Computed values

When orthoferrite FeYO3 is calculated with r²SCAN, the largest atomic moment is 3.80 μB, the magnetisation is 0.00 T and the lead of parallel spins over the best other order is -279 meV per magnetic atom. Experimentally, it has a saturation magnetisation of 0.0106 T (orthorhombic perovskite, 293 K, canted magnetic structure).
We ran r²SCAN+rVV10 on CoBi2O2F4 (space group #64) and found that its largest atomic moment is 2.58 μB, its magnetisation is 0.00 T and its lead of parallel spins over the best other order is -134 meV per magnetic atom. Experiment gives CoBi2O2F4 (n = 1 Aurivillius, orthorhombic P21ab, Pca21) an ordered moment of 2.5 μB (for Co, 5 K, neutron powder diffraction).
We ran r²SCAN on GaCdGd (space group #189) and found that its largest atomic moment is 7.20 μB and its size of the spin polarisation at Fermi level is 10 %.
We ran r²SCAN on NaNb2O4 (space group P-6m2) and found that its largest atomic moment is 0.09 μB, its magnetisation is 0.04 T, its size of the spin polarisation at Fermi level is 31 % and its lead of parallel spins over the best other order is 18 meV per magnetic atom.
We ran r²SCAN+U on VRb2Cl4F (space group #123) and found that its largest atomic moment is 1.56 μB, its magnetisation is 0.00 T and its lead of parallel spins over the best other order is -7 meV per magnetic atom.
When InCo2Y (space group #51) is calculated with r²SCAN (remark: the magnetic order is undecided), the largest atomic moment is 1.92 μB, the magnetisation is 0.00 T, the size of the spin polarisation at Fermi level is 0.0 % and the lead of parallel spins over the best other order is -2.3 meV per magnetic atom.
We ran r²SCAN+rVV10 on ilmenite-type MnGeO3 and found that its largest atomic moment is 4.09 μB, its magnetisation is 0.00 T and its lead of parallel spins over the best other order is -61 meV per magnetic atom. Experiment gives it an ordered moment of 4.6 μB (for Mn, 4.2 K, time-of-flight neutron powder diffraction).
We ran r²SCAN+U on Mn3Rb5F14 (space group #139) (remark: the magnetic order is undecided) and found that its largest atomic moment is 3.30 μB, its magnetisation is 0.12 T and its lead of parallel spins over the best other order is -17 meV per magnetic atom.
When NbRb2Cl6 (space group #139) is calculated with r²SCAN+rVV10, the largest atomic moment is 0.61 μB, the magnetisation is 0.00 T and the lead of parallel spins over the best other order is -4 meV per magnetic atom.
When Ni3W2Si Laves phase is calculated with r²SCAN, the largest atomic moment is 0.46 μB, the magnetisation is 0.25 T, the size of the spin polarisation at Fermi level is 14 % and the lead of parallel spins over the best other order is 0.0 meV per magnetic atom.
We ran PBE on TlMnCrF6 (space group F-43m) and found that its largest atomic moment is 4.16 μB, its magnetisation is 0.68 T and its lead of parallel spins over the best other order is 13 meV per magnetic atom.
When Fe4Cu3LuO12 (space group #204) is calculated with r²SCAN+U, the largest atomic moment is 3.91 μB.
We ran r²SCAN on FeBa2SbO6 (space group #123) and found that its largest atomic moment is 3.85 μB, its magnetisation is 0.00 T and its lead of parallel spins over the best other order is -152 meV per magnetic atom.
When TiFe3O6 (space group #1) is calculated with r²SCAN+U, the largest atomic moment is 3.95 μB, the magnetisation is 0.56 T and the lead of parallel spins over the best other order is -103.6 meV per magnetic atom.
When Sn5GaMn6Sc (space group #187) is calculated with r²SCAN (remark: the magnetic order is undecided), the largest atomic moment is 3.57 μB, the magnetisation is 0.00 T, the size of the spin polarisation at Fermi level is 0.0 % and the lead of parallel spins over the best other order is -3 meV per magnetic atom.
When ScMnO3 (space group #9) is calculated with r²SCAN+U+rVV10, the largest atomic moment is 3.36 μB, the magnetisation is 0.86 T and the lead of parallel spins over the best other order is 12 meV per magnetic atom. In experiments on ScMnO3 (hexagonal YMnO3 type, P63cm), the ordered moment is 4 μB (for Mn, approximate, neutron diffraction).
We ran r²SCAN+U+rVV10 on RuMnOBr4 (space group #10) and found that its largest atomic moment is 4.55 μB, its magnetisation is 0.00 T and its lead of parallel spins over the best other order is -37 meV per magnetic atom.
When GdAl4C4 (space group P-3m1) is calculated with r²SCAN, the largest atomic moment is 6.90 μB, the magnetisation is 0.65 T, the size of the spin polarisation at Fermi level is 32 % and the lead of parallel spins over the best other order is 10 meV per magnetic atom.
When MnF3 (space group #227) is calculated with PBE, the largest atomic moment is 3.33 μB, the magnetisation is 0.66 T, the size of the spin polarisation at Fermi level is 100 % and the lead of parallel spins over the best other order is 26 meV per magnetic atom. Experimentally, MnF3 (monoclinic, C2/c) has an ordered moment of 4 μB (for Mn, neutron diffraction).
When BiCrO3 (space group I-42d) is calculated with r²SCAN+U, the largest atomic moment is 2.05 μB, the magnetisation is 0.42 T, the size of the spin polarisation at Fermi level is 83 % and the lead of parallel spins over the best other order is 76 meV per magnetic atom. In the lab, BiCrO3 (C2/c) shows a saturation moment per atom of 0.01 μB (in a saturating field, approximate weak net moment of antiferromagnet, below 120 K). In the lab, BiCrO3 (C2/c) shows an ordered moment of 2.55 μB (for Cr, by neutron diffraction).
When GaNi3 (space group #221) is calculated with LDA (remark: the magnetic order is undecided), the largest atomic moment is 0.21 μB, the magnetisation is 0.16 T, the size of the spin polarisation at Fermi level is 32 % and the lead of parallel spins over the best other order is 2 meV per magnetic atom. When GaNi3 (Pm-3m) is measured, the saturation moment per atom is 0.122 μB (doped with 1 at.% Fe; printed per Fe atom, magnetization).
We ran r²SCAN+U on FeMn2Cl6 (space group #12) (remark: the magnetic order is undecided) and found that its largest atomic moment is 4.50 μB, its magnetisation is 0.76 T and its lead of parallel spins over the best other order is 0.0 meV per magnetic atom.
When Mn3Sr4O9 (space group #174) is calculated with r²SCAN+U, the largest atomic moment is 4.16 μB, the magnetisation is 0.00 T and the lead of parallel spins over the best other order is -74 meV per magnetic atom.
When Co13Mn2Y3 (space group #65) is calculated with r²SCAN, the largest atomic moment is 3.43 μB, the magnetisation is 1.25 T, the size of the spin polarisation at Fermi level is 64 % and the lead of parallel spins over the best other order is 52 meV per magnetic atom.
We ran r²SCAN+rVV10 on VLaI6 (space group #146) and found that its largest atomic moment is 1.97 μB, its magnetisation is 0.07 T and its lead of parallel spins over the best other order is 2 meV per magnetic atom.
We ran r²SCAN on MnN (space group #66) and found that its largest atomic moment is 3.05 μB, its magnetisation is 0.00 T and its lead of parallel spins over the best other order is -162 meV per magnetic atom. In experiments on MnN (θ, tetragonally distorted rocksalt, I4/mmm), the ordered moment is 3.3 μB (for Mn, 298 K, neutron powder diffraction).
When VWO4 (space group Cmmm) is calculated with r²SCAN+U, the largest atomic moment is 1.55 μB, the magnetisation is 0.53 T and the lead of parallel spins over the best other order is 14 meV per magnetic atom.
We ran PBE on Na3VCl6 (space group P21/c) and found that its largest atomic moment is 1.71 μB, its magnetisation is 0.10 T and its lead of parallel spins over the best other order is 2 meV per magnetic atom.
When NaMn3O4 (space group Pm-3m) is calculated with r²SCAN, the largest atomic moment is 4.01 μB, the magnetisation is 0.66 T, the size of the spin polarisation at Fermi level is 34 % and the lead of parallel spins over the best other order is -49 meV per magnetic atom.
We ran r²SCAN on cubic K2NiFeC6N6 (remark: the magnetic order is undecided) and found that its largest atomic moment is 1.68 μB, its magnetisation is 0.09 T and its lead of parallel spins over the best other order is 0.0 meV per magnetic atom.
We ran r²SCAN on Ni4Mn4H (space group #139) and found that its largest atomic moment is 3.39 μB, its magnetisation is 2.12 T, its size of the spin polarisation at Fermi level is 16 % and its lead of parallel spins over the best other order is 99 meV per magnetic atom.
We ran r²SCAN+U on Li3Mn2P3O12 (space group #33) (remark: the magnetic order is undecided) and found that its largest atomic moment is 3.36 μB, its magnetisation is 0.00 T and its lead of parallel spins over the best other order is -1 meV per magnetic atom.